{"compound": "orthorhombic RuNbO4", "space_group": "F222", "method": "DFT-PBEsol", "magnetic moment [μB per atom]": 0.0}
{"compound": "ScVGe4", "space_group": "F222", "system": "(110) surface, 8.7 Å film", "method": "DFT-PBEsol", "mean distance to the nearest neighbour [Å]": 2.548, "distance between the film's outermost nuclei [Å]": 7.843, "shortest distance between two atoms [Å]": 2.480}
{"compound": "tetragonal InGaAl2N4", "space_group": "P-42m", "system": "Pb dopant on a Ga site (Pb_Ga), 1/4 substitution", "method": "MS2", "calculated widest gap near the Fermi level [eV]": 0.969, "calculated gap between filled and empty levels [eV]": 0.000}
{"compound": "rutile CrO2", "space_group": "P4_2/mnm", "method": "DFT (LDA)", "magnetic moment [μB per atom]": 0.7, "experimental value": "saturation moment per atom = 0.677 μB (extrapolated to 0 K)"}
{"compound": "tetragonal Li3PSe4", "space_group": "I-42m", "system": "Pb dopant on a Li site (Pb_Li) (site 2 of 2), 1/12 substitution", "method": "SevenNet-l3i5 (machine-learned potential)", "substitution energy [eV]": 1.7}
{"compound": "trigonal TiSn3O8", "space_group": "P3m1", "method": "DFT-PBEsol", "volume [Å³ per atom]": 28}
{"compound": "cubic MgZn3O4", "space_group": "Pm-3m", "method": "HSE06@PBE", "calculated widest gap near the Fermi level [eV]": 3.030, "calculated gap between filled and empty levels [eV]": 3.030, "experimental value": "Mg0.25Zn0.75O (alloy, wurtzite, P63mc): band gap = 3.8 eV (film, 300 K, optical absorption)"}
{"compound": "SnSeS", "space_group": "Imma", "method": "DFT-r2SCAN", "elastic Debye temperature [K]": 258.2}
{"compound": "zinc-blende AlSb", "system": "(110) face, film 8.7 angstroms in thickness", "method": "DFT-r2SCAN", "mean distance to the nearest neighbour [Å]": 2.659, "distance between the film's outermost nuclei [Å]": 7.117, "shortest distance between two atoms [Å]": 2.646}
{"compound": "tetragonal CsOs2O6", "space_group": "I4_1/amd", "system": "H dopant on an O site (H_O), 1/24 substitution", "method": "DFT-PBEsol", "density of states within about 0.4 eV of the Fermi level [states/eV per atom]": 0.542}
{"compound": "orthorhombic Ta2VC3", "space_group": "Immm", "method": "PET-OMat-S (machine-learned potential)", "lowest optical phonon at the zone centre (negative if imaginary) [cm⁻¹]": 86.97}
{"compound": "orthorhombic Cd4ZnTe5", "space_group": "Imm2", "system": "(100) face, film 9.2 angstroms in thickness", "method": "DFT-HSE06", "calculated band gap [eV]": 2.2, "experimental value": "Cd0.8Zn0.2Te (alloy, F-43m): optical gap = 1.57 eV (300 K, transmission cut-on energy, optical transmission)"}
{"compound": "corundum-type Ti2O3", "space_group": "R-3c", "system": "(0001) face, film 9.3 angstroms in thickness", "method": "DFT-PBE", "work function [eV]": 3.2, "experimental value": "Ti2O3 (R-3c): work function = 3.9 eV (single crystal, (10-12) face, UHV cleaved)"}
{"compound": "tetragonal Bi2O2Se", "space_group": "I4/mmm", "system": "(101) face, film 7.5 angstroms in thickness", "method": "DFT-r2SCAN", "electron affinity [eV]": 2.9}
{"compound": "tetragonal Na2MoO4", "space_group": "I4_1/amd", "method": "DFT-r2SCAN", "calculated widest gap near the Fermi level [eV]": 4.829, "calculated gap between filled and empty levels [eV]": 4.829, "experimental value": "Na2MoO4 (Fd-3m): optical gap = 4.57 eV (absorption edge from [F(R)hv]^2 plot, UV-Vis diffuse reflectance)"}
{"compound": "trigonal Sn2CdSeTe2", "space_group": "P3m1", "system": "Cl dopant on a Se site (Cl_Se), 1/4 substitution", "method": "DFT-PBE", "remark": "doubtful: it includes the strain energy of another functional's geometry", "substitution energy [eV]": -0.5}
{"compound": "Li2TiO3", "space_group": "C2/c", "method": "MACE-MPA-0 (machine-learned potential)", "volume [Å³ per atom]": 9}
{"compound": "MoC", "system": "thin (11-20)-oriented layer, roughly 7 angstroms thick", "method": "DFT-PBEsol", "work function [eV]": 4.3}
{"compound": "HfSeTe", "space_group": "P3m1", "system": "sheet, 4 layers", "method": "PBE+D3(BJ)", "cleavage energy [J/m²]": 0.5}
{"compound": "tetragonal Ti2AuCu", "space_group": "P4mm", "system": "(110) face, film 4.5 angstroms in thickness", "method": "DFT-PBEsol", "work function [eV]": 4.4}
{"compound": "orthorhombic GaAlAs2", "space_group": "Pmn2_1", "system": "(100) face, film 10.1 angstroms in thickness", "method": "DFT (LDA)", "electron affinity [eV]": 4.6}
{"compound": "W4TeS7", "system": "sheet", "method": "DFT-PBE", "remark": "doubtful", "ionization energy [eV]": 5.5}
{"compound": "HfPtS4", "space_group": "P2/m", "method": "DFT (LDA)", "remark": "doubtful: the cell's symmetry or starting geometry may have kept it from a lower structure", "calculated smallest direct gap [eV]": 0.801}
{"compound": "orthorhombic PbSe", "space_group": "Cmcm", "system": "nanosheet, number of layers: 4", "method": "DFT-PBE", "calculated band gap [eV]": 0.9, "experimental value": "bulk PbSe (cubic, Fm-3m): band gap = 0.28 eV"}